When PdNi2Tl [P4/mmm, tetragonal] is calculated with BLYP, the N(E) within ~0.2 eV of EF is 1.123 states/eV per atom, the average Fermi velocity is 2.116 10⁵ m/s, the spin polarization near the Fermi level is -58.44 % and the highest spin magnetic moment among all atomic sites is 0.338 Bohr magnetons.
We ran PBEsol on MgTi5 [P-6m2, hexagonal] (5 GPa) and found that its lowest optical-branch frequency at the BZ center (negative for an imaginary mode) is 40.23 1/cm.
When LaTeCl [Pnma, orthorhombic] is calculated with DD-r2SCANH, the calculated band gap is 1.92 eV.
When 2H-ScCuO2 [P63/mmc] (-2% uniaxial strain along [0001]) is calculated with r2SCAN, the energy difference ΔE with respect to the unstrained lattice is 5.105 meV/atom and the uniaxial normal stress (compression negative) is -6.359 GPa.
Measurements on TiO2 (I41/amd) find a volume of 11.36 Å³/atom (diffraction). We ran LAK on anatase TiO2 and found that its cell volume per atom is 11.7 Å³/atom.
When SrCaCu2Ga2 [P-3m1, trigonal] is calculated with PET-OMAD-S (machine-learned potential) (remark: without LO-TO splitting), the ω_max(Γ) is 193 1/cm.
When V4SnB2Se [P-6m2, hexagonal] is calculated with PET-MAD-S 1.6 (machine-learned potential) (remark: without LO-TO splitting), the ω_max(Γ) is 655 1/cm.
We ran r2SCAN on spinel CdAl2O4 (+4.5% [110]/[001] shear strain) and found that its calculated band gap is 3.20 eV.
When MgLa2TiO6 [C2/m] (-1.2% uniaxial strain along [001]) is calculated with r2SCAN, the maximum first-shell Ti–neighbour separation r_max is 1.965 Å and the ⟨ε⊥⟩ is 0.357 %.
When NbCoAg [P63/mmc, hexagonal] is calculated with MACE-MPA-0 (machine-learned potential), the incompressibility is 171 GPa.
When MgCd2HgTe4 [P3m1] is calculated with HISS+SOC, the cell volume per atom is 34.4 Å³/atom.
We ran LDA on MgLiTe2 [Amm2, orthorhombic] and found that its N(E) within ~0.2 eV of EF is 0.421 states/eV per atom and its average Fermi velocity is 6.520 10⁵ m/s.
When alpha-TiPt (+1.5% uniaxial deformation along [001]) is calculated with PBEsol, the N(E) within ~0.2 eV of EF is 0.979 states/eV per atom, the average Fermi velocity is 3.421 10⁵ m/s, the energy difference ΔE with respect to the unstrained lattice is 2.741 meV/atom and the uniaxial normal stress (compression negative) is 3.859 GPa.
Measurements on unstrained V2O5 (Pmmn) find a volume of 12.65 Å³/atom (diffraction). When beta-V2O5 (+2.4% (001) biaxial strain) is calculated with LDA, the cell volume per atom is 11.0 Å³/atom.
We ran HISS on Pb2SnSiAs4 [I-4] and found that its calculated smallest direct gap is 0.654 eV and its hole effective mass mh* harmonically averaged over directions is 0.416 m0.
When AuNiIn [F-43m, cubic] is calculated with PET-OMat-S (machine-learned potential), the cell volume per atom is 19.8 Å³/atom.
When K2NbRuO6 [P4/mmm, tetragonal] is calculated with MACE-MPA-0 (machine-learned potential), the cell volume per atom is 12.9 Å³/atom.
When NaMgTeI [P3m1, trigonal] is calculated with PET-OMAD-S (machine-learned potential) (remark: without LO-TO splitting), the ω_max(Γ) is 268 1/cm.
We ran r2SCAN on Al3N2P [P3m1, trigonal] and found that its cell volume per atom is 13.3 Å³/atom.
We ran PBEsol on Mg2SeTe [P3m1, trigonal] and found that its lowest optical-branch frequency at the BZ center (negative for an imaginary mode) is 45.33 1/cm, its mean κ_lat (T = 300 K) is 7.949 W/(m K), its lattice thermal conductivity κ⊥ (normal to c) at 300 K is 8.427 W/(m K), its lattice thermal conductivity in the c direction at 300 K is 6.993 W/(m K) and its Tr(κL)/3 at 300 K with zero isotopic mass variance is 8.269 W/(m K).
We ran rVV10 on TiF [R-3m, rhombohedral] (-2% (0001) biaxial strain) and found that its lowest optical-branch frequency at the BZ center (negative for an imaginary mode) is 123.4 1/cm.
We ran optB86b-vdW on Sr2PtZn [R3m] and found that its cell volume per atom is 32.2 Å³/atom.
When SrAgZn [P4/nmm, tetragonal] is calculated with PET-MAD-S 1.6 (machine-learned potential), the cell volume per atom is 25.9 Å³/atom.
We ran HSE06 on K2VCl3F [Immm] (remark: not the ground state) and found that its lowest optical-branch frequency at the BZ center (negative for an imaginary mode) is 61.34 1/cm.